{"compound": "AuAlTiSe4", "space_group": "I-4", "method": "DFT (r2SCAN)", "volume [Å³/atom]": 25.7}
{"compound": "FeB", "space_group": "P-6m2", "system": "+0.75% uniaxial strain along [1-100]", "method": "DFT (r2SCAN)", "mean transverse strain [%]": -0.181}
{"compound": "Cd2Ge3O8", "space_group": "C2/m", "method": "DD-RSH-CAM", "calculated smallest direct gap [eV]": 5.031}
{"compound": "Ti2Fe2Rh2GaAl", "space_group": "P-4m2", "method": "DFT (r2SCAN)", "elastic constant C33 [GPa]": 379.1, "elastic constant C44 [GPa]": 131.3, "Poisson's ratio (Hill average)": 0.250, "longitudinal speed of sound in a polycrystal [km/s]": 6.878, "transverse speed of sound in a polycrystal [km/s]": 3.969, "elastic Debye temperature [K]": 557.9}
{"compound": "Sc5PdIn4", "space_group": "P4/mmm", "method": "PET-OMAD-S (machine-learned potential)", "remark": "without LO-TO splitting", "top optical phonon [cm-1]": 230}
{"compound": "Rh4Cu2In2BC", "space_group": "I4/mmm", "method": "PET-OMat-S (machine-learned potential)", "elastic constant C44 [GPa]": 21.52, "Poisson's ratio (Hill average)": 0.364, "longitudinal speed of sound in a polycrystal [km/s]": 5.022, "transverse speed of sound in a polycrystal [km/s]": 2.320, "elastic Debye temperature [K]": 325.3}
{"compound": "Pb7Se6Te", "space_group": "C2/m", "method": "DFT (r2SCAN)", "mean distance from the Pb site to its 6 nearest neighbours [Å]": 3.116}
{"compound": "Heusler AuAgZn2", "method": "HSE12", "elastic constant C44 [GPa]": 64.07, "Poisson's ratio (Hill average)": 0.375}
{"compound": "InCuS", "space_group": "Pnma", "method": "MACE-MPA-0 (machine-learned potential)", "remark": "doubtful: it relaxed to a cell whose proportions differ from the given one's by over 8%", "bulk modulus [GPa]": 44}
{"compound": "Pt3Ni3Mg2", "space_group": "Pmmm", "system": "on the lattice of Pt3Ni3Zn2", "method": "mBEEF", "net moment [μB/atom]": 0.32}
{"compound": "C2N4O4S3", "space_group": "C2/c", "method": "HSE06+D3", "calculated band gap [eV]": 2.80}
{"compound": "ZrIrGa5", "space_group": "P4/mmm", "system": "-1% biaxial strain in the (001) plane", "method": "MACE-MPA-0 (machine-learned potential)", "energy relative to the unstrained cell [meV/atom]": 1.829, "mean in-plane stress, positive in tension [GPa]": -1.698}
{"compound": "CsMg2Cd2As3", "space_group": "Pmmm", "method": "hybrid DFT (HSE06)", "calculated band gap [eV]": 1.32}
{"compound": "PbS", "space_group": "P63mc", "system": "+2% biaxial strain in the (0001) plane, other dimensions held", "experimental value": "unstrained PbS (halite, Fm-3m): electron mass = 0.16 m_e (density-of-states)", "method": "r2SCAN-L", "mean electron mass [m_e]": 0.24}
{"compound": "zircon-type hafnium silicate", "system": "-1% uniaxial strain along [001]", "experimental value": "unstrained HfSiO4 (I41/amd): volume = 10.73 Å³/atom (diffraction)", "method": "AM05", "volume [Å³/atom]": 10.7}
{"compound": "Tl4HClBr2", "space_group": "P2/m", "method": "PET-OMAD-S (machine-learned potential)", "energy of formation [eV/atom]": -0.54}